{"formula": "orthorhombic CrOCl", "sg": "No. 59", "case": "2D sheet, 2L", "xc": "rev-vdW-DF2", "ionization potential [eV]": 5.79}
{"formula": "rocksalt CaO", "case": "(001) facet, film thickness 14.2 Å", "xc": "HSE06@PBE", "ionization potential [eV]": 5.30}
{"formula": "monoclinic GeSe2O6", "sg": "No. 14", "case": "(010) facet, film thickness 7.0 Å", "xc": "DFT-LDA", "ionization potential [eV]": 7.75}
{"formula": "tetragonal ordered NaBr0.5Cl0.5", "sg": "No. 123", "case": "(110) facet, film thickness 8.7 Å", "xc": "PBE0@PBE", "ionization potential [eV]": 7.88}
{"formula": "rhombohedral CdHgAsI", "sg": "No. 160", "case": "(11-20) facet, film thickness 8.9 Å", "xc": "vdW-DF-cx", "ionization potential [eV]": 4.89}
{"formula": "thortveitite-type In2Ge2O7", "case": "(110) facet, film thickness 16.0 Å", "xc": "HSE", "ionization potential [eV]": 8.59}
{"formula": "orthorhombic ordered HgS0.2Te0.8", "sg": "No. 44", "case": "(100) facet, film thickness 6.8 Å", "xc": "PBE+D3", "ionization potential [eV]": 5.00}
{"formula": "rhombohedral ordered Ga0.5Al1.5O3", "sg": "No. 148", "case": "(11-20) facet, film thickness 7.3 Å", "xc": "PBE0@PBE", "ionization potential [eV]": 9.04}
{"formula": "stishovite (SiO2)", "sg": "P42/mnm", "case": "(001) surface, 6.7 Å film", "experiment": "SiO2 (amorphous): ionisation energy = 9.4 eV", "xc": "HSE06@PBE", "ionization potential [eV]": 8.36}
{"formula": "hexagonal CdS", "case": "(11-20) facet, film thickness 12.6 Å", "experiment": "CdS (P63mc): ionisation energy = 7.26 eV (photoemission)", "xc": "GGA-PBEsol", "ionization potential [eV]": 6.08}
{"formula": "GeS", "case": "2D sheet", "xc": "SCAN", "ionization potential [eV]": 5.37}
{"formula": "4H-SiC", "case": "(10-10) facet, H-capped slab of thickness 5.4 Å", "xc": "HSE06@PBE", "ionization potential [eV]": 5.73}
{"formula": "ordered PbTe0.5Se0.5", "case": "2D sheet", "xc": "r²SCAN", "ionization potential [eV]": 4.50}
{"formula": "lonsdaleite Si", "case": "(10-10) facet, H-capped slab of thickness 10.0 Å", "xc": "GGA-PBE", "ionization potential [eV]": 4.59}
{"formula": "trigonal ordered AlP0.5As0.5", "sg": "No. 156", "case": "(11-20) facet, film thickness 6.0 Å", "xc": "HSEsol", "ionization potential [eV]": 6.06}
{"formula": "rhombohedral Zn2Ti3O8", "sg": "No. 166", "case": "(0001) facet, film thickness 4.7 Å", "xc": "RPBE", "ionization potential [eV]": 6.25}
{"formula": "orthorhombic In3GaAlP5", "sg": "No. 44", "case": "(010) facet, film thickness 4.0 Å", "xc": "r²SCAN", "ionization potential [eV]": 5.59}
{"formula": "MgO", "sg": "Fm-3m", "case": "(001) surface, 8.4 Å film", "experiment": "MgO (Fm-3m): ionisation energy = 9.1 eV (UPS)", "xc": "HSE06@PBE", "ionization potential [eV]": 6.50}
{"formula": "orthorhombic CdZn2O3", "sg": "No. 44", "case": "(010) facet, film thickness 10.0 Å", "xc": "GGA-PBEsol", "ionization potential [eV]": 6.17}
{"formula": "monoclinic Li3Zn2SbO6", "sg": "No. 12", "case": "(010) facet, film thickness 9.2 Å", "xc": "GGA-PBE", "ionization potential [eV]": 5.72}
{"formula": "trigonal Y2O2Se", "sg": "No. 164", "case": "(11-20) facet, film thickness 7.7 Å", "xc": "GGA-PBE", "ionization potential [eV]": 4.40}
{"formula": "rhombohedral GaAl3PAs3", "sg": "No. 160", "case": "(11-20) facet, film thickness 6.0 Å", "xc": "PBE+D3(BJ)", "ionization potential [eV]": 5.24}
{"formula": "hexagonal CdTe", "case": "(10-10) facet, film thickness 15.8 Å", "experiment": "CdTe (F-43m): ionisation energy = 5.7 eV", "xc": "DFT-LDA", "ionization potential [eV]": 5.45}
{"formula": "t-HfO2", "case": "(100) facet, film thickness 5.3 Å", "xc": "DFT-LDA", "ionization potential [eV]": 4.81}